Computed values

With HSEsol, we obtain for In3AlAs2Sb2 in P3m1 (-2% uniaxial strain along [0001]) a theoretical band gap E_g of 0.24 eV. With HSE, we obtain for HfAg2Rb2S4 in C222 a theoretical band gap E_g of 2.77 eV. Calculations on InNi6Ta in P4/mmm with HISS yield a theoretical band gap E_g of 0.00 eV. Calculations on NiRh4 in C2/m with HSE yield a theoretical band gap E_g of 0.00 eV. Calculations on ordered CdSe0.5Te0.5 in R3m with PBEsol0 yield a theoretical band gap E_g of 1.56 eV. With vdW-DF3-opt1, we obtain for In6Au2AgNi3 in R-3 (+4.5% equibiaxial strain in (0001)) a theoretical band gap E_g of 0.00 eV. Calculations on Al3Cu3Pt2 in P-62m with SCAN+rVV10 yield a theoretical band gap E_g of 0.00 eV. Calculations on NaCl-type SnSe (uniaxial strain ε = +2.4% along [110]) with HSE12s yield a theoretical band gap E_g of 0.00 eV. Measurements on unstrained SnSe (Pnma) find a band gap of 0.9 eV (indirect). Calculations on Al2Ga3N5 in Imm2 with HSE yield a theoretical band gap E_g of 3.90 eV. In experiments on Al0.4Ga0.6N (alloy, wurtzite, P63mc), the band gap is 4.22 eV (film, 295 K, optical transmission). Calculations on 4H-SiC in P63mc (at 10 GPa) with HSE12s yield a theoretical band gap E_g of 3.18 eV. Measurements on SiC (4H, P63mc) at ambient pressure find a band gap of 3.2 eV (scanning tunnelling spectroscopy). With HISS, we obtain for GaTi5 in Cmmm a theoretical band gap E_g of 0.00 eV. With HISS, we obtain for CuCsF5 in C2/m (using the CsAgF5 cell parameters) a theoretical band gap E_g of 0.00 eV. With WC, we obtain for chalcopyrite AlAgTe2 (uniaxial strain ε = -0.8% along [110]) a theoretical band gap E_g of 1.06 eV. In the lab, unstrained AlAgTe2 (I-42d) shows a band gap of 2.27 eV (300 K, room-temperature measurement quoted from Tell et al.). Calculations on Co5Si in Cmmm with GGA-PBEsol yield a theoretical band gap E_g of 0.00 eV. Calculations on BiAgCd in P6_3mc with LDA (VWN) yield a theoretical band gap E_g of 0.00 eV. Calculations on ordered Rb0.5K0.5Sr0.75Ca0.25P in Fmm2 with HSE yield a theoretical band gap E_g of 1.75 eV. With r²SCAN, we obtain for TeAsCl in P3m1 a theoretical band gap E_g of 1.40 eV. Calculations on ordered Cd0.25Zn0.75Se0.75Te0.25 in Cm with OFR2 yield a theoretical band gap E_g of 0.59 eV. Calculations on SrO3 in Aea2 ([100]–[010] shear strain: +4.5%) with GGA-PBEsol yield a theoretical band gap E_g of 2.25 eV. With LDA (VWN), we obtain for Ag5Pd in Cmmm a theoretical band gap E_g of 0.00 eV. Calculations on Ga2HgSe2 in R-3m with MN15 yield a theoretical band gap E_g of 3.44 eV. Calculations on Cd3Ca in Pm-3m with GGA-PBEsol yield a theoretical band gap E_g of 0.00 eV. With SOGGA, we obtain for YMg2As2 in P-3m1 a theoretical band gap E_g of 0.00 eV. Calculations on In3CuPd4 in P4/mmm with vdW-DF2 yield a theoretical band gap E_g of 0.00 eV.